First-principles data

Q: What does DFT (r2SCAN) give for Br substituting for S (next to 3 V) in ScVS2Se2 (space group P3m1) (1 in 8)?
A: The electronic DOS in a window of about ±0.4 eV centered on the Fermi energy is 0.361 states/eV per atom, the spin polarization around the Fermi energy is 8.23 %, the total magnetization of the cell is 4.368 Bohr magnetons and the maximum local spin moment is 1.123 Bohr magnetons.

Task: estimate the DFT (PBEsol) result for a thin film exposing the (110) face of disilicon dinitride oxide (Si2N2O) (thickness ≈ 9 Å, P substituted for the outermost N).
Answer: electron affinity (EA) 3.91 eV

Q: What does DFT (PBE) give for the neutral carbon self-interstitial (C_{i}) in TaSi3C4 (space group P3m1) (pure-element reservoirs, 32-atom supercell)?
A: The energy of formation is 1.89 eV.

Task: estimate the HSEsol result for Al3Ga2InP6 (space group P1).
Answer: theoretical E_gap 2.08 eV

Task: estimate the PBE+D3(BJ) result for an ultrathin sheet of ReMoS4 (space group Pmma) (2-layer stack).
Answer: electronic DOS in a window of about ±0.2 eV centered on the Fermi energy 0.466 states/eV per atom

Q: What does DFT (PBEsol) give for Pb substituting for Ge (next to 2 Ge, 2 Ni and 4 Pd) in PdNiGeSi (space group Pm) (1 in 8)?
A: The substitution energy E_sub is 1.33 eV.

Q: What does DFT (PBE) give for an ultrathin sheet of SnZrS2Se2 (remark: doubtful)?
A: The work function φ is 5.80 eV.

Q: What does DFT (PBE) give for Ca3GeS (space group Pm-3m)?
A: The lattice parameter a is 5.256 Å, the ρ_calc is 2.573 g/cm³, the average nearest-neighbour interatomic distance is 2.845 Å and the average nearest-neighbor distance around S (CN = 6) is 2.628 Å.

Task: estimate the DFT (PBEsol) result for an In3Ni2(10-10) slab (space group P-3m1) (7.5 Å thick film).
Answer: E_surf 1.42 J m⁻²

Q: What does MACE-MPA-0 (machine-learned potential) give for Sn2TaGeO8 (space group I-42m) (remark: doubtful: the cell and its end members may not have kept one structure)?
A: The ΔE_mix vs. I-42m Sn3GeO8 and I-42m Ta3GeO8 is -51.59 meV per atom.

Q: What does PBE+D3(BJ) give for a neutral niobium vacancy (V_{Nb}) (next to 6 P) in NbPBr (space group P-6m2) (24-atom supercell at -0.75% equibiaxial strain parallel to (0001), pure elements as reservoirs)?
A: The energy of formation is 2.18 eV.

Q: What does DFT (PBE) give for a Pd3Fe(110) slab (space group Pmmm) (8.9 Å thick film)?
A: The electronic DOS in a window of about ±0.2 eV centered on the Fermi energy is 0.827 states/eV per atom and the spin polarization around the Fermi energy is -47.64 %.

Task: estimate the DFT (LDA) result for Mg17Tl6Al6 (space group C2) (remark: doubtful).
Answer: electronic DOS in a window of about ±0.4 eV centered on the Fermi energy 0.344 states/eV per atom

Q: What does r²SCAN+SOC give for TaW2Si6 (space group C2/m)?
A: The electronic DOS in a window of about ±0.4 eV centered on the Fermi energy is 0.209 states/eV per atom.

In the lab, GeO2 (P42/mnm) shows a band gap of 4.6 eV (rutile, single crystal, spectroscopic ellipsometry).
Q: What does DFT (r2SCAN) give for rutile germanium(IV) oxide?
A: The theoretical E_gap is 2.19 eV.

Task: estimate the LAK result for a mercury substitutional on aluminum (Hg_{Al}) (site 3 of 3) in Al3GaO6 (space group R3) (on 1 of 12 sublattice sites) (remark: doubtful: it includes the strain energy of another functional's geometry).
Answer: substitution energy E_sub 11.16 eV

Task: estimate the PET-OMat-S (machine-learned potential) result for neutral antimony on the bismuth site (Sb_{Bi}) (site 3 of 3) in a sheet of Bi3SbTe6 (pure-element reservoirs, 20-atom supercell).
Answer: energy of formation 0.24 eV

Task: estimate the DFT (PBEsol) result for WTiSi4 (space group F222).
Answer: electronic DOS in a window of about ±0.2 eV centered on the Fermi energy 0.334 states/eV per atom

Q: What does DFT (PBE) give for metallic silver (Ag) (space group C2/m)?
A: The electronic DOS in a window of about ±0.2 eV centered on the Fermi energy is 0.273 states/eV per atom and the mean Fermi velocity ⟨v_F⟩ is 13.92 10⁵ m/s.

Task: estimate the vdW-DF-C09 result for a sheet of 3R-MoSe2 (space group R3m) (2 layers) (remark: doubtful).
Answer: electron affinity (EA) 4.15 eV

Q: What does DFT (PBE) give for a HgCdSSe(11-20) slab (space group R3m) (4.2 Å thick film)?
A: The ionization energy is 5.60 eV.

Q: What does r²SCAN+D3(BJ)-ATM give for a neutral Ba-on-Zr antisite in Ba2ZrTiO6 (space group P4mm) (40-atom cell, from the pure elements) (remark: doubtful)?
A: The energy of formation is 10.71 eV.

In experiments on SiO2 (amorphous), the ionisation energy is 9.4 eV.
Task: estimate the DFT (r2SCAN) result for a rutile-type silicon(IV) oxide(110) slab (5.9 Å thick film).
Answer: ionization energy 8.49 eV

Q: What does rev-vdW-DF2 give for Bi2OS2 (space group P4/nmm)?
A: The cell volume per atom is 22.0 A^3/atom.

Task: estimate the DFT (PBEsol) result for a neutral oxygen vacancy (V_{O}) (next to 3 Fe and 1 Mg) in MgGeFe4O8 (space group F-43m) (pure-element reservoirs, 28-atom supercell).
Answer: energy of formation 3.41 eV

Q: What does SevenNet-0 (machine-learned potential) give for Al4Li5 (space group P-3m1)?
A: The polycrystalline shear modulus in the Voigt-Reuss-Hill approximation is 16.05 GPa, the Hill-averaged Young's modulus is 42.31 GPa, the C11 is 79.90 GPa, the C12 is 28.50 GPa, the C13 is 14.09 GPa and the C33 is 77.16 GPa.

Task: estimate the vdW-DF-C09 result for the (100) surface of RuCuAl4 (space group I422) (5.9 Å film).
Answer: work function φ 4.12 eV

In the lab, CdTe (F-43m) shows an ionisation energy of 5.8 eV.
Task: estimate the hybrid DFT (HSE06) result for the (10-10) surface of wurtzite CdTe (space group P63mc) (4.0 Å film).
Answer: ionization energy 5.84 eV

When GaAs (F-43m) is measured, the electron affinity is 4.07 eV (300 K).
Task: estimate the PW91 result for a wurtzite gallium monoarsenide(11-20) slab (4.0 Å thick film).
Answer: electron affinity (EA) 3.73 eV

Task: estimate the DFT (r2SCAN) result for an antimony substitutional on rhodium (Sb_{Rh}) in rutile-type rhodium(IV) oxide (on 1 of 8 sublattice sites).
Answer: lattice parameter a 4.521 Å, unit-cell edge length c 3.103 Å, mean dopant-site bond length (CN = 6) 1.977 Å and change in average atomic volume 1.800 %

In the lab, GaN (P63mc) shows a work function of 4.1 eV.
Q: What does PBEsol+D3 give for a rock-salt gallium mononitride(001) slab (10.6 Å thick film)?
A: The work function φ is 4.79 eV.

Task: estimate the SevenNet-0 (machine-learned potential) result for NbYLa2O7 (space group Ama2).
Answer: cell volume per atom 14.6 A^3/atom